Computed values

When TiHfO$_2$ [P$\bar{6}$] is calculated with r2SCAN, the formation energy is -2.76 eV/atom.
We ran r2SCAN on AgTlK$_2$F$_6$ [Fm$\bar{3}$m] and found that its density is 4.63 g/cm³, its energy above competing phases is 67 meV/atom and its cohesive energy is 3.43 eV/atom.
We ran r2SCAN on Dy$_4$Li$_6$S$_9$ [R3m] and found that its formation energy is -1.97 eV/atom.
When NiBe9 [R-3m] is calculated with r2SCAN, the formation energy is -0.11 eV/atom.
When TaPaN$_3$ [R3c] is calculated with r2SCAN, the magnetic moment is 0.06 μB/atom.
When BiLiCl$_4$ [I4$_1$/a] is calculated with r2SCAN, the density is 4.16 g/cm³, the energy above competing phases is 19 meV/atom and the cohesive energy is 2.95 eV/atom.
When PdCl$_2$ [P2$_1$/c] is calculated with r2SCAN+rVV10, the density is 4.32 g/cm³, the energy above competing phases is 23 meV/atom and the cohesive energy is 3.05 eV/atom. In the lab, PdCl2 (phase not stated) shows a density of 4 g/cm³ (291 K) and a cohesive energy of 2.83 eV per atom (heats of formation).
When Cd$_2$PtY [Pmmn] (nonmagnetic calculation) is calculated with r2SCAN, the formation energy is -0.68 eV/atom.
We ran r2SCAN on RhNa$_4$O$_4$ [I4/m] and found that its calculated band gap is 1.22 eV.
We ran r2SCAN on C14 Os$_2$Y [P6$_3$/mmc] and found that its formation energy is -0.33 eV/atom. Experiment gives it a formation enthalpy of -74.4 kJ/mol, or -0.257 eV/atom (powder, direct synthesis calorimetry at 1473 K).
We ran r2SCAN+U on NiLaKO$_3$ [P4/mmm] and found that its volume is 14.8 Å³/atom.
When AlRhVHf [F$\bar{4}$3m] is calculated with PBE, the magnetic moment is 0.75 μB/atom.
When chalcopyrite ZnGeP2 [I-42d] is calculated with PBE, the magnetic moment is 0.00 μB/atom.
We ran r2SCAN on Ba3Bi2O6 [I4/mmm] and found that its volume is 19.3 Å³/atom.
When CoSc$_4$C$_2$O [P6$_3$/mmc] (nonmagnetic calculation) is calculated with r2SCAN, the density is 4.34 g/cm³, the cohesive energy is 5.98 eV/atom and the states at Fermi level is 0.263 per eV per atom.
When FeRa$_2$O$_3$I [P4/nmm] is calculated with r2SCAN+U, the formation energy is -2.25 eV/atom.